Simulation summary

formula & symmetry & case & functional & remark & result & experiment \\
\hline
O3I & P-1 & sheet, 2 layers & PBE0@PBE & - & electron affinity (EA) 5.54 eV & - \\
MgO (magnesium oxide) & P4$_{2}$/mnm & gallium-on-magnesium substitution (Ga$_{Mg}$), 1 in 16 & PBEsol & - & computed largest energy gap near the Fermi level 3.170 eV; computed E$_{gap}$ (HOMO-LUMO) 0.000 eV & undoped MgO (rock salt, Fm-3m): band gap = 7.7 eV \\
YTaO$_{4}$ (yttrium tantalate) & P2$_{1}$ & (1 0 0) facet, 10.2 Å film & MACE-MPA-0 (machine-learned potential) & - & E$_{surf}$ 0.93 J/m2 & - \\
Cu2MnSn & Cmcm & (001) surface, 4.3 Å film & r²SCAN & doubtful: it includes the strain energy of another functional's geometry & E$_{surf}$ 0.87 J/m2 & - \\
MnFePt & P3m1 & - & PBEsol & - & mean density of states in a window of roughly ±0.2 eV centred on E$_{F}$ 1.240 states/eV per atom; Fermi velocity averaged over the Fermi surface 3.299 10⁵ m/s & - \\
(0001) hexagonal close-packed magnesium surface & - & 12.8 Å film & PBE & - & computed energy gap 0.00 eV & bulk Mg (P63/mmc): band gap = 0 eV (a metal, no gap) \\
Ag$_{2}$SiTeO$_{6}$ & R3 & germanium-on-silicon substitution (Ge$_{Si}$), 1 in 4 & r²SCAN & doubtful: it includes the strain energy of another functional's geometry & substitution energy E$_{sub}$ 2.97 eV & - \\
ThCu$_{2}$Si$_{2}$ & I4/mmm & neutral copper antisite on the silicon site (Cu$_{Si}$), 25-atom cell, from the pure elements & AM05 & doubtful: it includes the strain energy of another functional's geometry & formation energy 0.92 eV & - \\
ordered HgS$_{0.2}$Te$_{0.8}$ & R3m & - & BLYP & - & mean density of states in a window of roughly ±0.4 eV centred on E$_{F}$ 0.084 states/eV per atom & - \\
MgCd$_{2}$ZnO$_{4}$ & Amm2 & - & MACE-MPA-0 (machine-learned potential) & - & atomic volume 15.3 A^3/atom & - \\
Ag$_{2}$As$_{2}$S$_{3}$TeSe$_{2}$ & Cm & - & PBE+rVV10L & doubtful: it includes the strain energy of another functional's geometry & formation energy from the elements 0.02 eV atom⁻¹ & - \\
Zr$_{4}$CN$_{3}$ & R$\bar{3}$m & - & PBE & - & mean density of states in a window of roughly ±0.4 eV centred on E$_{F}$ 0.291 states/eV per atom & - \\
(1 1 0) B1 potassium hydride surface & - & 11.9 Å film & LDA (VWN) & doubtful: it includes the strain energy of another functional's geometry & E$_{surf}$ 0.39 J/m2 & - \\
ordered Mg$_{0.5}$Zn$_{0.5}$S & R3m & - & PBEsol & - & cell length a 3.886 Å; lattice parameter c 19.13 Å; volumetric mass density 3.064 g/cm^3; mean nearest-neighbour (NN) spacing 2.352 Å; shortest nearest-neighbor distance 2.319 Å & - \\
ZrTaC2 & P4/mmm & neutral Zr vacancy, 32-atom cell & PBE & - & mean density of states in a window of roughly ±0.4 eV centred on E$_{F}$ 0.270 states/eV per atom & - \\
CuAl5 & P-3m1 & - & LDA & - & mean density of states in a window of roughly ±0.4 eV centred on E$_{F}$ 0.373 states/eV per atom & - \\
Ti$_{3}$CN$_{2}$ & P$\bar{3}$m1 & - & PBEsol & - & K$_{0}$ 288 GPa & - \\
(11$\bar{2}$0) ordered Ga$_{0.4}$Al$_{0.6}$As surface & Cm & 8.0 Å film & PBEsol & - & VBM depth below vacuum 5.23 eV & - \\
NiS (nickel(II) sulfide) & P4$_{2}$/mmc & neutral hydrogen interstitial (H$_{i}$), 32-atom cell & PBEsol & - & maximum host-atom displacement Δr$_{max}$ 0.141 Å & - \\
Rb4Cl3F & Pm-3m & - & PBEsol & - & volumetric mass density 2.975 g/cm^3; mean nearest-neighbour (NN) spacing 3.194 Å; cell length a 6.389 Å; average bond length from F to its 6 closest atoms 3.194 Å; average bond length from Cl to its 6 closest atoms 3.194 Å & - \\
(0 0 1) B1 calcium sulfide surface & - & 5.6 Å film & PW91 & - & VBM depth below vacuum 4.98 eV & - \\
SnSe & - & sheet & PBEsol & - & VBM depth below vacuum 4.19 eV & - \\
TiTaAl4 & Amm2 & (010) surface, 5.9 Å film & SevenNet-l3i5 (machine-learned potential) & - & E$_{surf}$ 1.85 J/m2 & - \\
(11$\bar{2}$0) FeCoSi$_{4}$ surface & R$\bar{3}$m & 7.6 Å film & PBE & doubtful & mean density of states in a window of roughly ±0.2 eV centred on E$_{F}$ 0.664 states/eV per atom & - \\